Calculated properties

TiPdSn (P63/mmc) / MACE-MPA-0 (machine-learned potential) / heat of formation: -0.55 eV/atom
tetragonal intermetallic Zr₃ScCd₄ (I4mm, no. 107) / MACE-MPA-0 (machine-learned potential) / heat of formation: -0.14 eV/atom
orthorhombic In₄GaSb₅ (indium gallium antimonide) (Imm2, no. 44) / PET-OMAD-S+D3(BJ) (machine-learned potential) / frequency of the lowest Γ-point optical mode (negative values denote imaginary frequencies): 35.97 1/cm / directionally averaged lattice thermal conductivity κL at 300 K: 6.826 W m-1 K-1 / lattice thermal conductivity (κxx + κyy + κzz)/3 at 300 K with one isotope per element: 6.853 W m-1 K-1
trigonal MgHg₂SSe₂ (P3m1, no. 156) / r²SCAN / calculated electronic band gap: 0.00 eV
Zr3Ir2In3 (P-62m) / HSE / calculated electronic band gap: 0.00 eV
monoclinic intermetallic NiAgCu₃Al₂ (Cm, no. 8) / HSE / heat of formation: -0.21 eV/atom
rhombohedral InGa₅Sb₆ (indium gallium antimonide) (R3, no. 146) / r²SCAN0 / calculated electronic band gap: 1.33 eV
rhombohedral In₄PAs₂Sb (R3m, no. 160) / GGA-PBEsol / bulk modulus K: 53 GPa
monoclinic Cu₂CdGeSe₃Te (Cm, no. 8), -1% [010] uniaxial strain / GGA-PBEsol (remark: without LO-TO splitting) / highest Γ-point phonon frequency: 252 1/cm
tetragonal intermetallic MnPt₂Ga (P4/mmm, no. 123) / HSE (remark: not the ground state) / frequency of the lowest Γ-point optical mode (negative values denote imaginary frequencies): 82.57 1/cm
AgGa4AlSe8 (P-42m) / r²SCAN (remark: without LO-TO splitting) / highest Γ-point phonon frequency: 362 1/cm
MnCoRhSn (Pmmm) / GGA-PBEsol / bulk modulus K: 184 GPa
hcp aluminum, +0.8% [0001] uniaxial strain / HISS / mean atomic volume: 16.3 Å^3/atom [experimental value: unstrained Al (Fm-3m): volume 16.60 Å³/atom (diffraction)]
cubic Laves phase NbCr₂, (001) biaxial strain, ε = +1% / r²SCAN+rVV10 / mean atomic volume: 13.8 Å^3/atom [experimental value: unstrained NbCr2 (Fd-3m): volume 14.13 Å³/atom (diffraction)]
VGe2 (P6222), on the lattice of TiGe2 / DFT-LDA / near-Fermi-level density of states (DOS, window half-width ≈ 0.2 eV): 0.673 states/eV per atom
rhombohedral intermetallic HfNbMo₃ (R3m, no. 160) / HSE / near-Fermi-level density of states (DOS, window half-width ≈ 0.2 eV): 0.497 states/eV per atom
orthorhombic silver telluride (P2₁2₁2₁, no. 19) / GGA-PBEsol / polycrystalline shear modulus in the Voigt-Reuss-Hill approximation: 17.22 GPa / polycrystalline Young's modulus (Hill): 47.61 GPa / Voigt-Reuss-Hill Poisson ratio ν_VRH: 0.383 / polycrystalline longitudinal elastic wave velocity vl: 3.239 km s⁻¹ / vt (polycrystal): 1.413 km s⁻¹ / elastic Debye temperature θD: 169.5 K [experimental value: Ag2Te (α, monoclinic, P21/c): Debye temperature 150 K (80 K)]
AlBAs2 (R3m), -2% uniaxial strain along [1-100] / rMGGAC / calculated minimum direct band gap: 1.427 eV
rhombohedral intermetallic La₂IrAg (R3m, no. 160) / r²SCAN+rVV10 / mean atomic volume: 28.5 Å^3/atom
orthorhombic intermetallic LaPd (Cmcm, no. 63) / r²SCAN / mean atomic volume: 25.6 Å^3/atom
tetragonal RbK₂ReO₄ (rubidium potassium rhenium oxide) (I4̄, no. 82), (001) biaxial strain, ε = +0.8% / HSE / calculated minimum direct band gap: 3.470 eV / strain energy per atom: 0.493 meV per atom / average in-plane stress (tensile positive): 0.486 GPa
tetragonal intermetallic InLaCuGa₂ (I4̄m2, no. 119) / r²SCAN / ρab (phonon-limited, 300 K): 18.63 μΩ·cm / e-ph resistivity at 300 K (I ∥ c): 27.18 μΩ·cm / λ: 0.330 / electronic mean free path at T = 300 K: 10.98 nm
trigonal SrTlO₆I (P312, no. 149) / r²SCAN+D3(BJ)-ATM (remark: without LO-TO splitting) / highest Γ-point phonon frequency: 697 1/cm
tetragonal intermetallic HfIr (P4/mmm, no. 123) / MS2 / near-Fermi-level density of states (DOS, window half-width ≈ 0.2 eV): 0.720 states/eV per atom / average band velocity magnitude at EF: 5.325 10⁵ m/s
tetragonal Mg₆AlGe (magnesium aluminum germanide) (P4/mmm, no. 123) / PET-OMat-S (machine-learned potential) / heat of formation: -0.02 eV/atom
rhombohedral CsLiS (cesium lithium sulfide) (R3̄m, no. 166) / GGA-PBEsol / heat of formation: -1.06 eV/atom
Ti5HfSb2 (P-4m2) / GGA-PBEsol (remark: doubtful) / ρab (phonon-limited, 300 K): 131.2 μΩ·cm / e-ph resistivity at 300 K (I ∥ c): 139.2 μΩ·cm / λ: 1.727 / electronic mean free path at T = 300 K: 0.728 nm
scheelite-type yttrium orthovanadate (I4₁/a, no. 88) / SevenNet-0 (machine-learned potential) / frequency of the lowest Γ-point optical mode (negative values denote imaginary frequencies): 132.7 1/cm
monoclinic Li₂Al₂Se₃Te (C2, no. 5) / r²SCAN / average distance between Li and its 4 nearest neighbours: 2.620 Å
orthorhombic intermetallic AuIn₃ (Pmm2, no. 25) / PET-MAD-S 1.6 (machine-learned potential) / mean atomic volume: 23.7 Å^3/atom
monoclinic intermetallic ZrZn₅ (P2/m, no. 10) / PET-OMat-S (machine-learned potential) / mean atomic volume: 16.2 Å^3/atom
orthorhombic intermetallic Zr₅Ru (Cmmm, no. 65) / r²SCAN / heat of formation: -0.21 eV/atom